Computed values

Calculations on a sheet of BiSbS3 (two layers, parallel, S over Bi) with r2SCAN+D3(BJ) (remark: doubtful) yield an ionization potential of 6.14 eV.
With DFT-PBE, we obtain for tetragonal Ba2ZrSnO6 in P4/mmm a ΔEf of -2.75 eV per atom.
With hybrid DFT (HSE06), we obtain for an atomically thin sheet of MoTe2 (two monolayers stacked with a 180° twist, tellurium over hollow sites) an EA of 3.62 eV.
With PET-OMat-S (machine-learned potential), we obtain for rhombohedral TaWN in R3m (1/1 superlattice) a ΔEf of -0.43 eV per atom.
With SevenNet-l3i5+D3(BJ) (machine-learned potential), we obtain for an atomically thin sheet of Sb2Se2Te (2L, parallel, top-layer Se over bottom-layer Te) an interlayer binding energy of the bilayer of 0.214 J/m^2.
With GFN1-xTB (tight binding), we obtain for trigonal ordered Mo0.5W0.5S0.5Se1.5 in P3m1 (1/1 superlattice) an electron effective mass m* of 0.93 m₀.
With PET-OMat-S (machine-learned potential), we obtain for tetragonal SbTe4 in P4/mcc a ΔEf of 0.05 eV per atom.
Calculations on a sheet of InGaS2 with hybrid DFT (HSE06) (remark: doubtful) yield an ionization potential of 6.80 eV.
Calculations on orthorhombic InAl2N2Sb in Imm2 with DFT-PBEsol yield a volume per atom of 16.5 Å^3/atom.
With B3PW91, we obtain for 3R-MoSSe in R3m a calculated band gap of 1.62 eV. In experiments on MoSSe (P3m1), the optical gap is 1.78 eV (film, 1 layer, 0 K, photoluminescence of the neutral exciton).
Calculations on monoclinic Hf2CN in C2/m with r2SCAN+rVV10 yield a N(E) within ~0.4 eV of EF of 0.214 states/eV per atom.
With DFT-PBE, we obtain for rhombohedral As2FeGaO6 in R3m (remark: not the ground state) a calculated band gap of 0.64 eV.
Calculations on monoclinic FeRuCo2Ni2 in Pc (2/2 superlattice) with DFT (LDA) yield a magnetic moment of 1.03 μB/atom.
With DFT-PBE, we obtain for monoclinic SnPbSTe in Pm (3/3 superlattice) a ΔEf of -0.37 eV per atom.
With SevenNet-0+D3(BJ) (machine-learned potential), we obtain for an atomically thin sheet of SnS2 (two monolayers stacked with a 180° twist, sulfur above tin) an interlayer binding energy of the bilayer of 0.266 J/m^2.
Calculations on rhombohedral Al2LaYO6 in R-3 (2/2 superlattice) with MACE-MPA-0 (machine-learned potential) yield a volume per atom of 10.8 Å^3/atom.